DFT results

Crystal  Symmetry  System  Theory  Result  experiment
LuSc22MoSe24S24  P1  -  r2SCAN  crystallographic density D_x 4.15 g/cm^3; E_hull (compound itself excluded from the hull) 78 meV atom⁻¹; E_coh 4.85 eV atom⁻¹; total density of states (TDOS) at E_F 0.00 per eV per atom  -
LiSr2CuAs2  P-6m2  -  DD-RSH-CAM with spin-orbit coupling  computed smallest vertical gap relative to the band gap E_g, both from DD-RSH-CAM 0.07 eV  -
Ca2Al2SiO7  P212121  -  r2SCAN  volume 12.4 A^3/atom  Ca2Al2SiO7 (P-421m): volume = 12.57 Å³/atom (diffraction)
Fe2TiSi  Cm  -  r2SCAN  volume 12.6 A^3/atom  -
ZnInGaSnN4  P-42_1m  -  r2SCAN  computed band-gap energy 0.51 eV  -
Co7Al3  C2/m  -  r2SCAN  maximum on-site magnetic moment 2.19 μB; volume magnetization μ_0M 1.08 T; magnitude of the spin polarisation of the Fermi-level density of states 37 %; energy by which FM order is favored over the best competing order 45 meV per magnetic atom  -
AlTaO4 (aluminum orthotantalate)  C2/m  -  r²SCAN+rVV10  crystallographic density D_x 6.44 g/cm^3; E_hull (compound itself excluded from the hull) 28 meV atom⁻¹; E_coh 7.15 eV atom⁻¹  AlTaO4 (alumotantite, Pbcn): density = 7.47 g/cm³
Pt4AlTe4Br3  P-3m1  (0001) surface  r²SCAN+rVV10  work function 5.84 eV  -
W(N3)6 (tungsten hexaazide)  P-3  -  HSE06+D3  formation energy per atom 0.67 eV atom⁻¹  -
LiZnBeAlS4  I-4  -  r2SCAN  r2SCAN-calculated ε_inf 4.65  -
ZnIn2SiP4  I-42m  (102) face  r²SCAN+rVV10  γ_surf 0.94 J/m²  -
NaNi2SnTe2  P6_3/mmc  -  r2SCAN  incompressibility 55 GPa  -
Ca4La2Ga5Hf2Si4BO28  C2  -  HSE06  formation energy per atom -2.90 eV atom⁻¹  -
Pt2CuAl  I4/mmm  (111) face  r²SCAN+rVV10  work function 4.76 eV  -
LiMgSiS  R-3m  -  r2SCAN  incompressibility 55 GPa  -
Hf3NiPt2  Cmcm  -  r2SCAN  crystallographic density D_x 15.27 g/cm^3; E_hull (compound itself excluded from the hull) 14 meV atom⁻¹; E_coh 6.82 eV atom⁻¹; total density of states (TDOS) at E_F 0.47 per eV per atom  -
Heusler Co2MnSb  -  (110) face  r2SCAN  γ_surf 1.60 J/m²  -
Cd2SbBr2  P2_1/c  -  r2SCAN  G 9 GPa; Young's modulus 24 GPa  -
Li2FeAlO4  Pc  -  r²SCAN+U  maximum on-site magnetic moment 3.74 μB; energy by which FM order is favored over the best competing order -145 meV per magnetic atom  -
BaCaHfO4  Pnma  -  r2SCAN  electron effective mass 0.59 m_0  -
KSc2Hf3B8O2  P-6m2  -  r2SCAN  computed band-gap energy 0.00 eV  -
fcc palladium  -  spin polarisation off  r2SCAN  formation energy per atom 0.01 eV atom⁻¹  -
Cu15Al16RhTe16S16  P1  no spin  B3LYP  crystallographic density D_x 4.41 g/cm^3  -
MnCoPdSn  F-43m  -  r2SCAN  net magnetization 1.47 Bohr magnetons per atom  -
Y5Ag2  C2/c  (201) face  r2SCAN  γ_surf 1.13 J/m²  -
CaTiTeO6  Pna2_1  (210) face  r2SCAN  VBM depth below vacuum 5.98 eV  -
ReN2H  P6_3mc  -  HSE06  computed minimum direct band gap 2.75 eV  -
Ba3SnS5  I4/mcm  (101) face  r2SCAN  VBM depth below vacuum 4.90 eV  -
ScSbO3  R-3  -  r²SCAN+rVV10  crystallographic density D_x 4.44 g/cm^3; E_hull (compound itself excluded from the hull) 52 meV atom⁻¹; E_coh 5.74 eV atom⁻¹  -
HfMnP  Pnma  -  r2SCAN  crystallographic density D_x 10.23 g/cm^3; E_hull (compound itself excluded from the hull) -86 meV atom⁻¹; E_coh 5.37 eV atom⁻¹; total density of states (TDOS) at E_F 0.21 per eV per atom  -
BaPd7ClF15  Pm  -  r²SCAN0  computed minimum direct band gap 4.28 eV; crystallographic density D_x 5.56 g/cm^3; E_hull (compound itself excluded from the hull) 58 meV atom⁻¹  -
BaCaSc6Au8Ge8  P3  -  r2SCAN  formation energy per atom -0.73 eV atom⁻¹  -